PbCdSn4S6 (P2/m), at 4 GPa | optPBE-vdW | volume 24 Å³ per atom
HfGa2-type Al2Ti, under 15 GPa | PBEsol | volume 14 Å³ per atom [experimental value: Al2Ti (Cmmm) at ambient pressure: volume 16.09 Å³/atom (diffraction)]
AlGa5N2As4 (Cm), -3% uniaxial strain parallel to [001] | PET-OMAD-S (machine-learned potential) | volume 18 Å³ per atom
Mo2Ba4SO7 (C2/m) | r²SCAN | volume 17 Å³ per atom
CI3F (Pnma), at 4.5 GPa | rVV10 | volume 26 Å³ per atom
Au2SiSTe2 (I4mm) | PET-OMat-S (machine-learned potential) | volume 23 Å³ per atom
Ti3SrO7 (P2_1/m) | rigid-ion Morse (force field) | volume 13 Å³ per atom
Cu5Ni4 (I4/mmm) | r²SCAN | volume 11 Å³ per atom
Si4CSn3 (Pmm2), +2% biaxial strain in the (001) plane | PBEsol | volume 22 Å³ per atom
AlGa4InP6 (Pmm2), +2% uniaxial strain parallel to [001] | HSE06 | volume 21 Å³ per atom
In6NSb2PAs2 (Cm) | HSE06 | volume 27 Å³ per atom
Bi4SnSe4 (C2/m) | r²SCAN | volume 32 Å³ per atom